Calculated properties

HSE06+D3 gives Bi<sub>2</sub>Cl<sub>8</sub>Hg<sub>3</sub>S<sub>2</sub> (space group C2/m) a volume of 26.1 Å³/atom. When it is measured, the volume is 26.40 Å³/atom (293 K, diffraction).
r2SCAN0 predicts that cubic perovskite thallium manganese trichloride has a calculated E<sub>g</sub> (direct) of 6.26 eV.
DFT-r2SCAN predicts that CePO4 (space group P21/c) has a volume of 12.6 Å³/atom. In experiments on it, the volume is 12.45 Å³/atom (diffraction).
DFT (LDA) gives spinel cadmium dichromium tetraoxide (space group Fd-3m) a heat of formation of -1.90 eV per atom.
revPBE predicts that AgSe<sub>2</sub>Tl (space group P-31m) has a heat of formation of 0.09 eV per atom.
PBE+D3 predicts that EuGeLi<sub>2</sub>S<sub>4</sub> (space group I-42m) has a lattice parameter a of 6.468 Å and a c of 7.518 Å. Measurements on EuGeLi2S4 (I-42m) find a = 6.545, c = 7.696 Å (tetragonal, 173 K).
DFT-r2SCAN predicts that LiMgO<sub>4</sub>V (space group Cmcm) has an ε(0) of 8.8. Experiment gives LiMgO4V (Cmcm) a static permittivity of 9.1 (microwave dielectric measurement).
r2SCAN+D3 predicts that beta-pyrochlore CsO<sub>6</sub>Os<sub>2</sub> has a volume of 14.5 Å³/atom.
r2SCAN0 predicts that chalcopyrite AgInS2 (space group I-42d) (on the r2SCAN structure) has a calculated band gap of 2.37 eV. Experiment gives it a band gap of 1.87 eV (tetragonal chalcopyrite).
RPBE predicts that hcp osmium has a volume of 14.4 Å³/atom. Measurements on it find a volume of 13.98 Å³/atom (diffraction).
vdW-DF2 gives Ba3P3O10Cl (space group Pca21) a heat of formation of -2.85 eV per atom.
AM05 predicts that HoIr (space group Pm-3m) (remark: 4f moments left out) has a m<sub>spin</sub>(Ir) of 0.00 μB.
BEEF-vdW predicts that α-terbium metal (remark: 4f moments left out) has a m<sub>spin</sub>(Tb) of 0.00 μB. When Tb (P63/mmc) is measured, the ordered moment is 9.5 μB (hcp, for Tb, neutron diffraction).
DFT-PBE gives α-copper indium selenide a sound velocity, longitudinal of 3.87 km/s, a shear-wave speed of 1.98 km/s and a Debye temperature T<sub>D</sub> of 222 K. As measured, it has a longitudinal speed of sound of 4.143 km/s (polycrystal, 295 K, ultrasonic pulse-echo), a transverse speed of sound of 1.982 km/s (polycrystal, 295 K, ultrasonic pulse-echo) and a Debye temperature of 221.9 K (chalcopyrite).
vdW-DF-cx predicts that nickel(II) orthosilicate spinel has a m<sub>spin</sub>(Ni) of 1.54 μB. Experimentally, Ni2SiO4 (Pnma) has an ordered moment of 2.03 μB (for Ni, 2 K, neutron powder diffraction).
HSE06+D3 predicts that defect chalcopyrite HgIn<sub>2</sub>Te<sub>4</sub> (space group I-4) has a volume of 33.3 Å³/atom. In experiments on HgIn2Te4 (I-4), the volume is 33.81 Å³/atom (diffraction).
B3LYP predicts that rock-salt barium monoxide has a volume of 21.9 Å³/atom.
SCAN predicts that chalcopyrite cadmium germanium diarsenide has a lattice parameter a of 5.966 Å and a c of 11.304 Å. Measurements on it find a = 5.942 Å (chalcopyrite, X-ray diffraction).
DFT-r2SCAN predicts that AuI (space group P42/ncm) has a binding energy per atom relative to free atoms of 2.41 eV per atom. In the lab, it shows a cohesive energy of 2.6 eV per atom (heats of formation).
LC-ωPBE predicts that zinc-blende InP (space group F-43m) (on the r2SCAN+rVV10 structure) has a calculated E<sub>g</sub> (direct) of 5.90 eV. Measurements on it find a band gap of 1.34 eV (zincblende, 300 K, direct).
BLYP predicts that Bi3(TeO6)(BO3) (space group P63) has a volume of 15.3 Å³/atom. As measured, Bi3(TeO6)(BO3) (P63) has a volume of 13.97 Å³/atom (293 K, diffraction).
r2SCANh predicts that V4O7 (space group P-1) has a calculated E<sub>g</sub> (direct) of 1.07 eV. In experiments on it, the band gap is 0.15 eV.
DFT (LDA) predicts that zircon-type terbium orthophosphate (remark: 4f levels left out) has a calculated band gap of 6.09 eV.
revPBE gives bowieite (rhodium sesquisulfide) a lattice parameter a of 8.583 Å, a lattice parameter b of 6.064 Å and a c of 6.213 Å. When it is measured, a = 8.462, b = 5.985, c = 6.138 Å (diffraction, on the paper's own axes).
DFT (LDA) predicts that NaCl-type samarium monosulphide (4f in valence) has a sound velocity, longitudinal of 4.56 km/s, a shear-wave speed of 2.74 km/s and a Debye temperature T<sub>D</sub> of 311 K. When it is measured, the longitudinal speed of sound is 4171 m/s, or 4.171 km/s (NaCl type, polycrystal), the transverse speed of sound is 2533 m/s (NaCl type, polycrystal) and the Debye temperature is 247 K (black, single crystal, calorimetric, thermal relaxation calorimetry).
r2SCAN0 gives bixbyite indium sesquioxide a volume of 12.8 Å³/atom. Measurements on In2O3 (Ia-3) find a volume of 12.94 Å³/atom (diffraction).
HSEsol gives Cs<sub>2</sub>Se<sub>8</sub>Sn<sub>3</sub>Zn (space group P2<sub>1</sub>2<sub>1</sub>2<sub>1</sub>) a volume of 32.8 Å³/atom. As measured, it has a volume of 32.44 Å³/atom (293 K, diffraction).
LAK predicts that tetragonal CsAuBr3 perovskite (space group I4/mmm) has a heat of formation of -1.07 eV per atom.
DFT (LDA) gives zinc-blende cadmium(II) telluride an elastic stiffness c33 of 58.3 GPa, an elastic stiffness c44 of 21.6 GPa and an elastic stiffness c66 of 21.6 GPa. In experiments on CdTe (F-43m), the C44 is 19.9 GPa (cubic, single crystal).
DD-RSH-CAM with spin-orbit coupling predicts that zinc-blende cuprous chloride (space group F-43m) (structure from r2SCAN relaxation) has a calculated E<sub>g</sub> (direct) of 4.15 eV. In experiments on it, the band gap is 3.4 eV (4 K).
RPBE gives Heusler Mn2VAl (space group Fm-3m) a heat of formation of -0.31 eV per atom.
r2SCANh gives Fe<sub>2</sub>P (diiron phosphide) (space group P-62m) (remark: in its own antiferromagnetic order) a net magnetic moment μ of 0.00 Bohr magnetons per atom. Experiment gives Fe2P (P-62m) a saturation moment per atom of 0.9567 μB (hexagonal Fe2P type, magnetisation).